Within DFT (PBEsol), a (001)-oriented ZnPt surface (P213, #198) (9.7 Å thick film) is found to have a surface energy per unit area of 1.48 J/m². A two-dimensional (2D) nanosheet of WSSe (Cm, #8) (3 layers thick) was studied in r2SCAN+D3(BJ), where its energy of cleavage equals 0.47 J/m². a (100)-oriented TaVN2 surface (Imm2, #44) (4.3 Å thick film) was studied in DFT (PBEsol), where its surface energy per unit area equals 3.45 J/m². Cs2PdBr4 (P4/mmm, #123) was studied in DFT (PBE), where its cell volume per atom equals 44.8 A^3/atom. Within DFT (r2SCAN), the point defect Zn_Au in Ni7Au (Fm-3m, #225) (substituted fraction x = 1/4) (remark: doubtful) is found to have a spin polarisation in the vicinity of the Fermi level of -75.25 % and a total spin magnetic moment of the cell of 19.99 Bohr magnetons. Within DFT (PBE), eta-AuSn4 (Ccce, #68) is found to have a cell volume per atom of 26.4 A^3/atom. In experiments on AuSn4 (Aea2), the volume is 24.84 Å³/atom (diffraction). Within DFT (PBEsol), Sn2Pb2Se3S (I4/mmm) is found to have a cell volume per atom of 26.8 A^3/atom. Within DFT (PBE), the point defect Mo_Nb in TiNbRu4Al2 (R-3m, #166) (substituted fraction x = 1/4) (remark: doubtful) is found to have a DOS within ~0.4 eV of EF of 0.389 states/eV per atom. A sheet of VCoCr2Cl12 was studied in DFT (PBEsol), where its E_vac − E_VBM equals 5.77 eV. Within PBE+D3(BJ), Si2CGe (P3m1, #156) (remark: doubtful: it includes the strain energy of another functional's geometry) is found to have a formation enthalpy of 0.32 eV/atom. Within r2SCAN+rVV10, the (001) surface of CrB-type SrSi (Cmcm) (8.1 Å film) is found to have a workfunction of 3.05 eV. Within DFT (PBE), a neutral Zr interstitial in HfZr3O8 (Pmm2) (24-atom cell, from the pure elements) (remark: doubtful: it includes the strain energy of another functional's geometry) is found to have a ΔEf of 3.31 eV. Within DFT (PBE), the (001) surface of FePtSi2 (P21) (9.4 Å film) (remark: doubtful) is found to have a workfunction of 4.89 eV. Within DFT (PBE), a (001)-oriented B20 NiSi surface (6.7 Å thick film) (remark: doubtful: the average over energy may be far from the value at the Fermi level itself, and can even change the other way) is found to have a DOS within ~0.2 eV of EF of 0.374 states/eV per atom. The neutral point defect V_Sn in SnO2 (Pbca, #61) (tin-rich, 48 atoms/cell) was studied in PBE+D3 (remark: doubtful: it includes the strain energy of another functional's geometry), where its ΔEf equals 10.73 eV. Within PBE0@PBE, a (010)-oriented Li2TaNbN4 surface (C2/m, #12) (7.6 Å thick film) is found to have a theoretical VBM–CBM gap of 2.44 eV. Within HSE06@PBE, a (11-20)-oriented Na2HCl surface (R-3m, #166) (7.4 Å thick film) is found to have a theoretical Eg (direct) of 4.299 eV. Within DFT (r2SCAN), Al5InGa2P6As2 (P1) (remark: doubtful) is found to have an average electron effective mass of 0.33 m_0. Sc2In2AlN5 (C2/m, #12) was studied in DFT (PBEsol), where its theoretical Eg (direct) equals 1.580 eV. The (10-10) surface of LiC6 (P6/mmm) (3.7 Å film) was studied in DFT (PBEsol), where its DOS within ~0.2 eV of EF equals 0.185 states/eV per atom. A neutral Si interstitial in Pt2Si (I4/mmm) (24-atom cell, Si-rich) was studied in DFT (PBE) (remark: doubtful: it includes the strain energy of another functional's geometry), where its ΔEf equals 2.86 eV. Within DFT-LDA, a (010)-oriented monoclinic ZrO2 surface (P21/c, #14) (10.4 Å thick film) (remark: doubtful: it includes the strain energy of another functional's geometry) is found to have a surface energy per unit area of 2.72 J/m². When ZrO2 (monoclinic, P21/c) is measured, the mean surface energy is 3.4 J/m² (surface enthalpy, anhydrous surface, averaged over facets, calorimetry on nanoparticles). Within PBE+D3(BJ), a (100)-oriented ordered Mg0.25Zn0.75S surface (Pmn21, #31) (9.6 Å thick film) (remark: doubtful: it includes the strain energy of another functional's geometry) is found to have a surface energy per unit area of 0.74 J/m². Within DFT (r2SCAN), the neutral point defect V_O (5-fold site) in orthorhombic KNbO3 (periodic cell with 30 atoms) (remark: doubtful: the moment doesn't fit the electron count, so bands are partly filled on this k-mesh) is found to have a total spin magnetic moment of the cell of 0.784 Bohr magnetons and a largest atomic spin magnetic moment of 0.110 Bohr magnetons.